Calculated properties

| compound | space group | system | theory | remark | result | measured |
|---|---|---|---|---|---|---|
| BeB2CN4 | Pmn21 | temperature: 300 | HSE | - | lattice thermal conductivity in its best direction at 300 K by the Boltzmann equation in HSE06 529.28 W/(m K); mean lattice thermal conductivity with one isotope of each element at 300 K by the Boltzmann equation in HSE06 595.18 W/(m K); share of the heat-carrying phonons' scattering that is by four-phonon collisions at 300 K by the Boltzmann equation in HSE06 0.6 %; free path beyond which half of the heat is carried at 300 K by the Boltzmann equation in HSE06 385.4 nm; lattice thermal conductivity along a at 300 K by the Boltzmann equation in HSE06 465.49 W/(m K); lattice thermal conductivity along b at 300 K by the Boltzmann equation in HSE06 515.00 W/(m K) | - |
| SiP | P-6c2 | - | r2SCAN+rVV10 | - | volume 21.3 Å³ per atom | SiP (Cmc21): volume = 20.64 Å³/atom (293 K, diffraction) |
| Ag3Au3Ge10P12 | R3m | (11-20) face | r2SCAN+rVV10 | perhaps lowered by a distortion | surface energy 0.82 J/m² | - |
| Ag3TaTe4 | P-43m | - | HSE | - | computed least direct gap 2.32 eV; computed band gap with spin-orbit coupling 1.80 eV | - |
| BeCo2N2 | Pm | (0 1 0) face | r²SCAN | - | surface energy 1.44 J/m² | - |
| ordered Na0.5Li0.5Sb | P21/c | - | r2SCAN+rVV10 | - | computed band gap 0.63 eV | - |
| MgCoGe | P4/nmm | - | phonons alone in r2SCAN, at 300 K | - | mean free path of electrons at 300 K in r2SCAN 8.3 nm | - |
| In2GaAlSiTe4 | P-3m1 | - | r2SCAN+rVV10 | - | magnetic moment 0.00 μB per atom | - |